Simulation summary

Calculations on VNi2Si2 (space group I4/mmm) with WC yield an atomic volume of 12 Å3/atom.
Calculations on TiZr2S5Se (space group Cm) with r²SCAN+D3(BJ) yield an atomic volume of 22 Å3/atom.
With r²SCAN, we obtain for LaZn3O4 (space group Pm-3n) an atomic volume of 13 Å3/atom.
With r²SCAN, we obtain for V5Ir (space group Cmmm) ((100)-plane biaxial strain: -1.5%) an atomic volume of 13 Å3/atom.
Calculations on Mn2HgS2Te (space group I-4m2) with r²SCAN (remark: not the ground state) yield an atomic volume of 27 Å3/atom.
Calculations on TiTaNbMo6 (space group P312) ((0001)-plane biaxial strain: +0.75%) with MACE-MPA-0 (machine-learned potential) yield an atomic volume of 16 Å3/atom.
Calculations on CrAl (space group Cmcm) with PET-OMat-S (machine-learned potential) yield an atomic volume of 14 Å3/atom.
Calculations on Ti2BiSb3 (space group Fmm2) ((001)-plane biaxial strain: +0.5%) with GAM yield an atomic volume of 22 Å3/atom.
With r²SCAN, we obtain for Pt3Cu4 (space group R3m) ((10-10)-plane biaxial strain: +3%) an atomic volume of 14 Å3/atom.
With EAM (force field), we obtain for D019 WCo3 ((10-10)-plane biaxial strain: +0.8%) an atomic volume of 12 Å3/atom. Experimentally, unstrained WCo3 (P63/mmc) has a volume of 11.69 Å³/atom (diffraction).
With GGA-PBEsol, we obtain for Mg2Cd5Te7 (space group R3m) ((0001)-plane biaxial strain: +0.75%) an atomic volume of 34 Å3/atom.
With PET-MAD-S 1.6 (machine-learned potential), we obtain for TeO2 (tellurium(IV) oxide) (space group Ima2) an atomic volume of 17 Å3/atom. When TeO2 (P41212) is measured, the volume is 14.70 Å³/atom (diffraction).
With GGA-PBEsol, we obtain for VGaGe (space group P3_112) an atomic volume of 14 Å3/atom.
With BEEF-vdW, we obtain for Ge2SnS3 (space group P-3m1) an atomic volume of 22 Å3/atom.
With SevenNet-l3i5 (machine-learned potential), we obtain for PdAu2F5 (space group C2/m) (remark: doubtful: it relaxed to a cell whose proportions differ from the given one's by over 8%) an atomic volume of 19 Å3/atom.
Calculations on Sc4CAs2 (space group I4/mmm) with HSEsol yield an atomic volume of 18 Å3/atom.